First-principles data

Experimentally, CuInS2 (I-42d) has a volume of 21.20 Å³/atom (diffraction). We ran r²SCAN+D3(BJ) on CuInS2 (space group Pna21) and found that its cell volume per atom is 20.9 Å^3/atom.
We ran DFT (LDA) on Zr3Ti5Si8 (space group Pm) and found that its average DOS within approximately ±0.4 eV of the Fermi level is 0.399 states/eV per atom.
When the (100) surface of TaMoSi (space group Pnma) (6.8 Å film) is calculated with PBEsol+DMFT, the long-time d-shell moment in the paramagnet (maximum over sites) is 0.207 μB, the largest instantaneous d-electron local moment is 1.786 μB and the quasiparticle mass enhancement is 1.075.
We ran r²SCAN+rVV10 on the (110) face of RuPtNiAl3 (space group P4mm) (6.4 Å film) (remark: doubtful) and found that its average DOS within approximately ±0.2 eV of the Fermi level is 0.297 states/eV per atom.